Task: estimate the PET-MAD-S 1.6 (machine-learned potential) result for AlB$_{3}$N$_{4}$ in No. 156 ((11$\bar{2}$0) biaxial strain, ε = -1%).
Answer: volume 6.9 A^3/atom

Q: What does SevenNet-l3i5 (machine-learned potential) give for Ruddlesden–Popper Sr$_{3}$Ir$_{2}$O$_{7}$ in No. 68 (-2% strain applied along the [100] axis)?
A: The volume is 13.6 A^3/atom.

Task: estimate the vdW-DF-cx result for ZnPtF$_{6}$ in No. 148.
Answer: volume 12.3 A^3/atom
When ZnPtF6 (R-3) is measured, the volume is 12.37 Å³/atom (diffraction).

Task: estimate the DFT (PBE) result for IrAgCd4Al2 in R3m (at 10 GPa).
Answer: volume 18.2 A^3/atom

Q: What does DFT (PBE) give for WGeSi in No. 38 (+1% strain applied along the [010] axis)?
A: The volume is 14.7 A^3/atom.

Q: What does rigid-ion Morse (force field) give for MgZnO2 in P3m1 (+2% uniaxial strain along [0001])?
A: The volume is 11.9 A^3/atom.

Q: What does DFT (r2SCAN) give for Hg3SSeTe in P3m1?
A: The volume is 30.4 A^3/atom.

Q: What does revPBE+D3(BJ) give for BiSb$_{3}$Se$_{2}$Te$_{3}$S in No. 8?
A: The volume is 28.3 A^3/atom.

Task: estimate the DFT (r2SCAN) result for IrPt$_{7}$Si$_{8}$ in No. 6 ((100) biaxial strain, ε = +1.5%).
Answer: volume 15.2 A^3/atom

Task: estimate the r²SCAN+rVV10 result for InBNP in No. 38.
Answer: volume 16.9 A^3/atom

Task: estimate the DFT (PBE) result for RuIr in No. 187 ((10$\bar{1}$0) biaxial strain, ε = -1%).
Answer: volume 13.9 A^3/atom

Task: estimate the PET-OMat-S (machine-learned potential) result for GaAl2N3 in P3m1.
Answer: volume 11.0 A^3/atom

Q: What does DFT (PBE) give for Zr$_{4}$Co$_{13}$C$_{4}$ in No. 65?
A: The volume is 11.9 A^3/atom.

Q: What does DFT (PBE) give for W$_{3}$Re in No. 10 ((001) biaxial strain, ε = +2%)?
A: The volume is 16.2 A^3/atom.

Task: estimate the DFT (PBEsol) result for zinc-blende InP ((001) biaxial strain, ε = +3%).
Answer: volume 25.9 A^3/atom
In experiments on unstrained InP (F-43m), the volume is 25.41 Å³/atom (diffraction).

Q: What does PET-OMAD-S+D3(BJ) (machine-learned potential) give for KY2CuS4 in Cmcm (-0.5% biaxial strain in the (001) plane)?
A: The volume is 20.9 A^3/atom.
As measured, unstrained KY2CuS4 (Cmcm) has a volume of 22.50 Å³/atom (diffraction).

Task: estimate the PBE+D3(BJ) result for Hf2N2ClBr in Pmm2.
Answer: volume 20.1 A^3/atom

Task: estimate the PBE+D3(BJ) result for CeOSe in No. 216.
Answer: volume 20.5 A^3/atom

Q: What does DFT (LDA) give for KLaTi2O6 in P4/mmm (-3% uniaxial strain along [100])?
A: The volume is 11.3 A^3/atom.

Task: estimate the DFT (PBE) result for PtPdNi$_{2}$Si$_{4}$ in No. 6.
Answer: volume 13.8 A^3/atom

Task: estimate the PBE+D3(BJ) result for CdI2-type MgI2 in P-3m1 (-2% biaxial strain in the (0001) plane).
Answer: volume 32.5 A^3/atom
Measurements on unstrained MgI2 (P-3m1) find a volume of 34.18 Å³/atom (150 K, diffraction).

Task: estimate the PET-MAD-S 1.6+D3(BJ) (machine-learned potential) result for MgZn$_{4}$SeTe$_{4}$ in No. 44 (+1.2% strain applied along the [001] axis).
Answer: volume 27.8 A^3/atom

Task: estimate the PBE+D3(BJ) result for Nb$_{2}$S$_{3}$Te in No. 44.
Answer: volume 20.6 A^3/atom

Q: What does DFT (PBE) give for MnFeAlSb in No. 4 (-1.5% strain applied along the [001] axis)?
A: The volume is 14.7 A^3/atom.